DFT results

| Compound | Space group | Case | Method | Remark | Result | experiment |
|---|---|---|---|---|---|---|
| TlGaSSe | No. 156 | (0001)-plane biaxial strain: +2.25% | PBE+D3(BJ) | - | strain normal to the (0001) plane -1.609 % | - |
| Co₃NiCu₄ | No. 5 | (100)-plane biaxial strain: -1% | EAM (force field) | - | energy relative to the unstrained cell 2.355 meV/atom; mean in-plane stress, positive in tension -3.428 GPa | - |
| WMoS3Se | P3m1 | - | DFT (r2SCAN) | doubtful: it includes the strain energy of another functional's geometry | formation energy -0.86 eV/atom | - |
| wurtzite AlP | No. 186 | - | DFT-PBE | - | bulk modulus 82 GPa | AlP (F-43m): bulk modulus 95 GPa |
| Ti₇C₂N₅ | No. 12 | ordered C2/m structure with 43% unlike-atom pairs | DFT-PBE | - | volume 9.7 Å³/atom | - |
| HgS | No. 186 | (0001)-plane biaxial strain: +0.75% | PET-MAD-S 1.6 (machine-learned potential) | - | lowest optical phonon at the zone centre (negative if imaginary) 18.32 cm⁻¹ | - |
| cubic perovskite LaGaO₃ | - | P = 6 GPa | HSE06@PBE | - | theoretical band gap 5.11 eV | LaGaO3 (Pnma) at ambient pressure: band gap 4.4 eV |
| MgGd₂Ge₂ | No. 127 | uniaxial [001] strain of +0.75% | DFT-PBE | - | magnetic moment 2.83 μB/atom | - |